Simulation summary

At the ensemble Monte Carlo (on r²SCAN's valleys corrected by HSE06, with an input set by hand) level, BaSrZnP2 (space group Cmc21) (bands: hse06, direction: fastest, kelvin: 300, field: 100, length: 50, height: 0.38) (remark: with an input chosen by hand) shows an average electron velocity over the first 50 nm at 100 kV/cm of 1.92 10⁷ cm/s and an electron mobility parallel to the electric field (Monte Carlo) of 320 cm²/Vs.
At the Boltzmann equation in PET-MAD, on a structure that the potential relaxed and DFT didn't level, cubic Ga<sub>2</sub>O<sub>4</sub>Zn (space group Fd-3m) (temperature: 300) shows a fractional contribution of the wave-like channel to κ<sub>ph</sub> at T = 300 K from the BTE using a machine-learning potential (MLP) of 3.65 %, a 4ph share of the total scattering rate of heat-carrying phonons at 300 K (phonon BTE with an ML potential) of 3.8 %, a κ-weighted median phonon MFP (MLIP, BTE, 300 K) of 114.0 nm, a κ<sub>lat</sub> (a axis, 300 K, MLIP-BTE) of 21.10 W/mK, a lattice thermal conductivity along the b axis at 300 K from the Boltzmann transport equation with a machine-learning potential of 21.10 W/mK and a κ<sub>ph</sub> ∥ c (300 K, BTE, ML potential) of 21.10 W/mK. When Ga2O4Zn (Fd-3m) is measured, the thermal conductivity is 19.46 W/(m K) (polycrystal, 295 K) and the thermal conductivity is 22.1 W/(m K) (single crystal, 295 K, laser flash diffusivity).
According to HSE, HgC4F6 (space group P-1) has a computed VBM–CBM gap of 5.0 eV.
According to DD-r²SCANH with spin-orbit coupling, AcBN2 (space group P-1) has a computed VBM–CBM gap of 3.5 eV.
At the r²SCAN level, Tb5AsSe5 (space group C2/m) shows a shear modulus G of 43 GPa and a Young's modulus (Y) of 108 GPa.
At the r²SCAN level, tetragonal Ba<sub>4</sub>O<sub>6</sub>Rh (space group I4/mmm) shows a compression modulus of 99 GPa.
According to r²SCAN, Mg4GeSi (space group R-3m) has a ρ<sub>calc</sub> of 2.57 g/cc, an energy above the convex hull of competing phases of 0 meV/atom and an E<sub>coh</sub> per atom of 2.84 eV/atom.
At the DD-RSH-CAM with spin-orbit coupling level, monoclinic BaF<sub>8</sub>Y<sub>2</sub> (space group C2/m) shows a computed VBM–CBM gap of 13.1 eV.